DFT-PBEsol gives BaMgIn3 [I-4m2] (+0.5% biaxial strain in the (001) plane) a volume of 28.7 Å³/atom.

DFT-r2SCAN predicts that InNaCs2H6 [Fm-3m] has a volume of 17.4 Å³/atom.

PET-MAD-S 1.6 (machine-learned potential) predicts that GeSi7 [I-42m] (+2% biaxial strain in the (001) plane) has a volume of 20.9 Å³/atom.

MACE-MPA-0 (machine-learned potential) gives CdCu2GeSe3Te [Cm] (+0.5% uniaxial strain along [010]) a volume of 25.4 Å³/atom.

HSEsol gives Li2GaScO4 [I-4] a volume of 11.3 Å³/atom.

rigid-ion Morse (force field) predicts that Mg2ZnO3 [Cc] (+1.2% biaxial strain in the (001) plane) has a volume of 12.1 Å³/atom.

DFT-r2SCAN gives Be4SO3 [Amm2] (-2% biaxial strain in the (001) plane) a volume of 8.6 Å³/atom.

DFT-PBEsol predicts that monoclinic ZrO2 [P21/c] (-1.2% uniaxial strain along [010]) has a volume of 11.6 Å³/atom. Experiment gives unstrained ZrO2 (P21/c) a volume of 11.72 Å³/atom (diffraction).

DFT-HSE06 predicts that open-framework Si (Si24) [Cmcm] (+1% biaxial strain in the (010) plane) has a volume of 22.0 Å³/atom. In experiments on unstrained Si (Fd-3m), the volume is 20.02 Å³/atom (diffraction).

HISS predicts that Ga2NP [R3m] (-1.5% biaxial strain in the (0001) plane) has a volume of 14.9 Å³/atom.

DFT-HSE06 gives ZnPd3Fe2 [P4/mmm] a volume of 14.5 Å³/atom.

DFT-HSE06 predicts that Zn2Si [R-3m] has a volume of 16.7 Å³/atom.

HISS+SOC gives RaCd2Sb2 [P-3m1] (at 6 GPa) a volume of 30.1 Å³/atom.

N12 gives BiTl2CsF6 [R3] a volume of 23.3 Å³/atom.

PET-OMat-S (machine-learned potential) gives inverse Heusler CoFe2Si [F-43m] (+1.5% biaxial strain in the (001) plane) a volume of 11.2 Å³/atom.

DFT-PBEsol gives NiNbAl2 [P4/mmm] a volume of 14.2 Å³/atom.